First-principles data

1. Sc2GaAl3N6 (space group C2/m): PET-OMAD-S (machine-learned potential) volume 9.5 Å³/atom
2. La2TaSbO8 (space group Cm): DFT (PBEsol) volume 13.5 Å³/atom
3. As₂BaCoFe (space group I4̄m2, no. 119): CHGNet 0.3.0 (machine-learned potential) volume 20.0 Å³/atom
4. cubic indium mononitride: DFT (PBEsol) volume 15.4 Å³/atom [observed: InN (P63mc): volume 15.39 Å³/atom (diffraction)]
5. Al₂PSb (space group Pmn2₁, no. 31): PET-OMAD-S+D3(BJ) (machine-learned potential) volume 23.6 Å³/atom
6. NbO₁₂Sc₂Sr₄Ta (space group I4/mmm, no. 139): MACE-MPA-0 (machine-learned potential) volume 13.8 Å³/atom
7. As₂SrZn₂ (space group P3̄m1, no. 164): PW91 volume 23.0 Å³/atom
8. GePdPtSi (space group P4mm, no. 99): MACE-MPA-0 (machine-learned potential) volume 15.2 Å³/atom
9. Pb₂SSe₃Sn₂ (space group I4/mmm, no. 139): DFT (LDA) volume 26.0 Å³/atom
10. AlTaO4 (space group Cmmm): DFT (PBEsol) volume 10.4 Å³/atom [observed: AlTaO4 (C2/m): volume 11.73 Å³/atom (diffraction)]
11. zinc blende indium monoantimonide: DFT (PBEsol) volume 34.5 Å³/atom [observed: volume 33.98 Å³/atom (diffraction)]
12. Cd3F2Br3Cl (space group Fmm2): PBEsol+D3(BJ) (remark: doubtful: it relaxed to a cell whose proportions differ from the given one's by over 8%) volume 27.4 Å³/atom
13. I₄MgZn (space group P2/m, no. 10): PET-MAD-S 1.6+D3(BJ) (machine-learned potential) volume 32.6 Å³/atom
14. Mg2PCl (space group P-6m2): DFT (PBEsol) volume 22.4 Å³/atom
15. disilver selenide (space group Cmcm, no. 63): MACE-MPA-0 (machine-learned potential) (remark: doubtful: it relaxed to a cell whose proportions differ from the given one's by over 8%) volume 24.9 Å³/atom [observed: Ag2Se (P212121): volume 19.80 Å³/atom (diffraction)]
16. AlGaIn₃Sb₅ (space group Cm, no. 8): DFT (r2SCAN) volume 32.7 Å³/atom
17. aluminium hydride (space group Fd3̄m, no. 227): DFT (r2SCAN) volume 11.4 Å³/atom [observed: AlH3 (Pnnm): volume 9.52 Å³/atom (293 K, diffraction)]
18. GaInSeTe (space group Cm, no. 8): PBE+D3(BJ) volume 29.5 Å³/atom
19. Sc3CdAg2Sn3 (space group Amm2): DFT (PBEsol) volume 21.2 Å³/atom
20. Au (space group Fm-3m): PBE+D3(BJ) volume 17.2 Å³/atom [observed: volume 16.96 Å³/atom (diffraction)]
21. AsGa₃P₂ (space group Cmc2₁, no. 36): DFT (PBE) volume 22.1 Å³/atom
22. SnGeSe2 (space group Pmn21): r2SCAN+rVV10 volume 25.4 Å³/atom
23. AlGa₂InP₄ (space group Pm, no. 6): DFT (PBE) volume 22.2 Å³/atom
24. Cu₂O₅S (space group C2/m, no. 12): DFT (PBE) volume 12.7 Å³/atom [observed: volume 11.94 Å³/atom (diffraction)]